Computed values

Within GGA-PBEsol, cubic TiNiGe in F-43m, No. 216 (fixed TiPtGe cell) is found to have a magnetic moment of 0.00 μB per atom. tetragonal FeAg in P4/mmm, No. 123 was studied in r²SCAN, where its magnetic moment equals 1.50 μB per atom. Within GGA-PBEsol, tetragonal NiCu2Ag in P4/mmm, No. 123 (fixed NiCu2Zn cell) is found to have a magnetic moment of 0.00 μB per atom. tetragonal VSb2 in I4/mcm, No. 140 (fixed TiSb2 cell) was studied in LDA, where its magnetic moment equals 0.00 μB per atom. Within GGA-PBEsol, TiRuCN in P4/mmm (on the lattice of TiHfCN) is found to have a magnetic moment of 0.26 μB per atom. Within WC, cubic ScNiBi in F-43m, No. 216 (fixed YNiBi cell) is found to have a magnetic moment of 0.00 μB per atom. When unstrained NbCo2Al (L2_1, Fm-3m) is measured, the saturation moment per atom is 0.338 μB. Within LDA, tetragonal NbCo2Al in P4/mmm, No. 123 (fixed NbRu2Al cell) is found to have a magnetic moment of 0.39 μB per atom. Within GGA-PBE, tetragonal Ru2Ge3 in I4/mmm, No. 139 is found to have a magnetic moment of 0.21 μB per atom. cubic Ti3BPb in Pm-3m, No. 221 (fixed Sc3BPb cell) was studied in GGA-PBEsol, where its magnetic moment equals 0.00 μB per atom. Experiment gives BaRuO3 (Pm-3m) a saturation moment per atom of 0.16 μB (3C cubic perovskite). Within GGA-PBE, cubic perovskite BaRuO3 (remark: doubtful) is found to have a magnetic moment of 0.40 μB per atom. tetragonal ordered Hf0.5Zr0.5VN2 in P4/mmm, No. 123 was studied in GGA-PBEsol, where its magnetic moment equals 0.23 μB per atom. Within r²SCAN, cubic Mg2FeCl6 in Fm-3m, No. 225 is found to have a magnetic moment of 0.47 μB per atom.